First-principles data

lead iron tantalate [P4/mmm] by PBE+U (remark: not the ground state) → calculated Eg 0.47 eV
MoP [P-6m2], -1.5% biaxial strain in the (0001) plane by PBE → frequency of the lowest Γ-point optical mode (negative values denote imaginary frequencies) 405.1 1/cm
AlCl3 [C2/m], -2.25% biaxial strain in the (001) plane, other dimensions held by HSE06@PBE → calculated Eg 6.57 eV
AlBP2 [P-4m2] by PBE → a-axis length 3.499 Å, lattice constant c 5.238 Å, mass density 2.583 g/cm^3, mean nearest-neighbour (NN) spacing 2.126 Å
Zn3HgS2Se2 [Cm] by MACE-MPA-0 (machine-learned potential) → K0 56 GPa
Sc3AlIn2N6 [P31m], on the lattice of Ga3AlIn2N6 by PBEsol → frequency of the lowest Γ-point optical mode (negative values denote imaginary frequencies) 107.8 1/cm, average ε∞ 6.350, direction-averaged n(0) 2.520, signed birefringence (nε − nω) 0.034
B2 ScPt [Pm-3m] by r²SCAN → elastic stiffness c44 55.34 GPa, polycrystalline Poisson's ratio ν (Hill average) 0.366, aggregate compressional wave velocity VP 4.347 km/s, transverse wave speed cT in a polycrystalline solid 1.998 km/s, θD from elastic constants 256.9 K [measured: Debye temperature 227 K (CsCl type, calorimetric, extrapolated to 0 K)]
HfZr2SnS8 (hafnium zirconium tin sulfide) [Cm] by PBE+D3(BJ) → formation energy from the elements -1.36 eV per atom
copper aluminum telluride, two-dimensional structure, uniaxially strained in-plane by +6%, normal to a shortest lattice vector by PET-MAD-S 1.6 (machine-learned potential) → E_strained − E_unstrained 19.92 meV per atom, 2D uniaxial stress σ (positive in tension) 2.433 N/m
Sc4Al3Ru [Im-3m] by PBEsol → density of states within about 0.2 eV of the Fermi energy 0.603 states/eV per atom, Voigt–Reuss–Hill shear modulus 59.01 GPa, aggregate Young's modulus Y (VRH) 148.0 GPa, elastic stiffness c11 136.2 GPa, elastic stiffness c12 82.38 GPa, elastic stiffness c44 99.02 GPa
KAgTe [P4/nmm] by PBEsol → elastic stiffness c13 18.64 GPa, elastic stiffness c33 38.47 GPa, elastic stiffness c44 9.01 GPa
Nb3HfCN3 [Amm2] by PBEsol → density of states within about 0.2 eV of the Fermi energy 0.307 states/eV per atom
GeMoAs2F4 [Amm2] by mBJ → reciprocal of the direction-averaged inverse hole effective mass 1.259 m₀
As2PI [R-3m], at 4.5 GPa by PBE → V/N 21.8 A^3/atom
NaAgClBr [R3m] by PBE+D3 → calculated Eg 2.27 eV
TiVO4 [Pmn21] by LDA → largest local magnetic moment (spin contribution) 0.825 Bohr magnetons
BiAlO3 (bismuth aluminum oxide) [Pmm2] by PBE+D3(BJ) (remark: doubtful) → density of states within about 0.2 eV of the Fermi energy 0.161 states/eV per atom
mohite (dicopper tin trisulfide) by PBE → V/N 20.6 A^3/atom [measured: volume 20.11 Å³/atom (diffraction)]
orthorhombic silicon disulfide, -2.25% strain applied along the [010] axis by PBE+D3(BJ) → a-axis length 5.485 Å, cell length b 9.331 Å, lattice constant c 5.525 Å, mass density 2.166 g/cm^3, mean nearest-neighbour (NN) spacing 2.140 Å, min. Si–1NN distance 2.140 Å [measured: SiS2 (Ibam): a = 5.564 Å (structure determination, on the paper's own axes); unstrained SiS2 (orthorhombic, Ibam): density 2.02 g/cm³]
Bi4MnGa7O18 [P2] by r²SCAN → magnetic moment per atom 0.13 μ_B/atom
In4GeO8 [C2/m] by revPBE+D3 → electron band mass 0.20 m₀
cubic perovskite lead metagermanate, -2% strain applied along the [001] axis by HSE06 → calculated lowest direct bandgap 3.043 eV
GeZrTiO6 [P3m1] by PBE → V/N 10.1 A^3/atom
gray tin (tin), pressure: 1 GPa by r²SCAN+D3(BJ) → density of states within about 0.2 eV of the Fermi energy 0.018 states/eV per atom
Sr2HfRuO6 (strontium hafnium ruthenium oxide) [P4/mmm] by HSEsol (remark: doubtful: the run may have ended in a false, metastable or unconverged electronic or spin state) → calculated Eg 0.00 eV
HZO [Pc], -0.75% isotropic strain within the (100) plane by PET-OMAD-S (machine-learned potential) → V/N 11.4 A^3/atom
Hf2ZrMoN4 (hafnium zirconium molybdenum nitride) [P3m1], pressure: 7.5 GPa by MACE-MPA-0 (machine-learned potential) → V/N 11.5 A^3/atom
HfZrW2Mo2 intermetallic [Imm2], +0.75% isotropic strain within the (001) plane by PBEsol → maximum distance from Zr to its first-shell neighbors 3.280 Å, out-of-plane strain normal to (001) -0.809 %
ZrTi3O8 (zirconium titanium oxide) [P-4m2], (110) biaxial strain, ε∥ = -3.6%, ε⊥ = 0 by rev-vdW-DF2 → electron band mass 0.58 m₀
La2TiScO6 [R-3] by PBEsol → calculated Eg 0.00 eV
Sn2Ge2STe3 [Cm], +2% isotropic strain within the (010) plane by PET-MAD-S 1.6 (machine-learned potential) → E_strained − E_unstrained 3.967 meV per atom, half-trace of the in-plane stress tensor (compression negative) 1.061 GPa
CdSiSeTe2 [R3m] by LDA → V/N 25.0 A^3/atom